First-principles data

Compound; Symmetry; Case; Method; Result; observed
trigonal Ba1 Lu1 O8 P2; P-3m1; at 4 GPa; DFT-PBEsol; computed energy gap 0.00 eV; -
YLu2TaO7; Cmcm; -; DFT-HSE06; computed energy gap 5.05 eV; -
wurtzite-derived Mg2PN3; -; +2.4% biaxial strain in the (100) plane; DFT-HSE06; "unit-cell edge length a 9.560 angstrom; unit-cell parameter b 5.777 angstrom; lattice parameter c 4.805 angstrom; mass per unit volume 3.044 g/cc; mean nearest-neighbour (NN) spacing 1.779 angstrom; min. N–1NN distance 1.615 angstrom"; Mg2PN3 (Cmc21): a = 9.705 Å (powder X-ray diffraction, on the paper's own axes)
monoclinic Ag1 Cu5 Ni2; C2/m; +1% uniaxial strain along [001]; DFT-HSE06; computed energy gap 0.00 eV; -
cubic Co1 F6 Rb2; Fm-3m; -2.4% uniaxial strain along [001]; DFT-PBEsol; "density of states within about 0.2 eV of the Fermi energy 0.895 states/eV per atom; spin polarization P close to the Fermi level -100 %; largest on-site spin moment 0.776 μB"; -
orthorhombic Fe5 Pd1 Pt4; Pmmm; -; AM05; "density of states within about 0.2 eV of the Fermi energy 0.642 states/eV per atom; spin polarization P close to the Fermi level -42.07 %; largest on-site spin moment 2.865 μB"; -
cubic Co1 Fe1 Ge1 Mo1; F-43m; -; DFT-r2SCAN; "density of states within about 0.2 eV of the Fermi energy 0.612 states/eV per atom; Fermi-surface average of v_F 2.919 10⁵ m/s; spin polarization P close to the Fermi level 88.39 %; shear modulus (VRH average) 75.78 GPa; aggregate Young's modulus Y (VRH) 204.8 GPa; elastic stiffness c11 287.3 GPa"; -
beta-cobalt metal; -; -3% uniaxial strain along [001]; PBEsol+SOC; "density of states within about 0.2 eV of the Fermi energy 1.164 states/eV per atom; largest on-site spin moment 1.620 μB; maximum absolute local orbital moment 0.066 μB"; Co (cubic close-packed (fcc), nanocrystalline, Fm-3m): ordered moment 1.8 μB (film, 21.6 nm, for Co, 300 K, SQUID magnetometry)